Computed values

formula, symmetry, case, functional, result, lab value
In2Br4ICl, Cm, on the lattice of Sc2Br4ICl, r²SCAN+D3(BJ), lowest optical phonon frequency at Γ (imaginary shown as negative) 52.96 cm⁻¹, -
FeRh2In, P4/mmm, at 6 GPa, HSE, lowest optical phonon frequency at Γ (imaginary shown as negative) 141.4 cm⁻¹, -
cubic Ta6PtAg, Pm-3, -, HSE, calculated band gap Eg 0.00 eV, -
hexagonal BaHSCl, P6_3mc, -, DD-r²SCANH, calculated minimum direct band gap 6.371 eV, -
orthorhombic V3B4, Immm, -, HSE03, electronic density of states near the Fermi level (within about 0.2 eV) 0.315 states/eV per atom, -
tetragonal CsNaCdSe2, I-4m2, -, PET-OMAD-S (machine-learned potential), formation energy -0.95 eV per atom, -
half-Heusler HfPtGe, -, -, GGA-PBEsol, atomic volume 18.9 Å³/atom, -
cubic NbCd3, Pm-3m, -, MACE-MPA-0 (machine-learned potential), atomic volume 19.5 Å³/atom, volume 18.72 Å³/atom (diffraction)
rhombohedral Ti3In2, R-3m, -, PET-OMat-S (machine-learned potential), isotropic shear modulus μ (Hill approximation) 34.59 GPa; polycrystalline Young's modulus (Hill) 92.55 GPa; elastic modulus C11 168.8 GPa; elastic modulus C12 77.44 GPa; elastic modulus C13 53.53 GPa; elastic modulus C33 153.9 GPa, -
alpha-V2O5, Pmmn, +3% biaxial strain in the (100) plane, GGA-PBEsol, "lowest optical phonon frequency at Γ (imaginary shown as negative) 67.42 cm⁻¹; direction-averaged optical dielectric constant 5.229; n_avg (long-wavelength limit, mean over directions) 2.287", "unstrained V2O5 (Pmmn): electronic permittivity 4, refractive index 2.42"
monoclinic La4Te2Se2H3F, Cm, -, PET-MAD-S 1.6 (machine-learned potential), atomic volume 22.0 Å³/atom, -
orthorhombic PtPd2Cu, Cmmm, -, r²SCAN, electronic density of states near the Fermi level (within about 0.2 eV) 0.950 states/eV per atom; average band velocity magnitude at EF 3.959 10⁵ m/s; orientationally averaged unscreened plasma frequency 6.814 eV; (ρλ)_avg over directions 6.148 10⁻¹⁶ Ω m², -
tetragonal Cu2TlAlSe4, I-42m, -, PBE0, atomic volume 23.6 Å³/atom, -
LiGaSSe, I212121, -, HISS, electron effective mass 0.30 m₀, -
rhombohedral Ti2Te3, R-3m, -, rev-vdW-DF2, calculated band gap Eg 0.00 eV, -
HfTiZn, P4/nmm, -, vdW-DF-cx, electronic density of states near the Fermi level (within about 0.2 eV) 0.975 states/eV per atom, -